Crystal  Symmetry  Case  Functional  Remark  Result  measured
ZrSiO4  I41/amd  -  r2SCAN+D3(BJ)-ATM  -  computed maximum gap around the Fermi energy 5.264 eV; computed ε(lowest unoccupied) − ε(highest occupied) 5.264 eV  band gap = 7.1 eV (estimate from synchrotron-excited luminescence spectra)
brownmillerite Sr2In2O5  Ima2  -  Hartree-Fock  -  computed maximum gap around the Fermi energy 9.832 eV; computed ε(lowest unoccupied) − ε(highest occupied) 9.832 eV  -
Ga3Al3P4As2  P3m1  neutral P vacancy (site 1 of 4), 48-atom cell  DD-RSH-CAM  doubtful  computed maximum gap around the Fermi energy 0.446 eV; net spin magnetization integrated over the cell 0.500 Bohr magnetons; maximum local spin moment 0.059 Bohr magnetons  -
Na4UO5  I4/m  neutral Na vacancy, 40-atom cell  DFT-HSE06  -  computed maximum gap around the Fermi energy 3.478 eV; computed ε(lowest unoccupied) − ε(highest occupied) 0.139 eV; net spin magnetization integrated over the cell 1 Bohr magnetons; maximum local spin moment 0.181 Bohr magnetons  -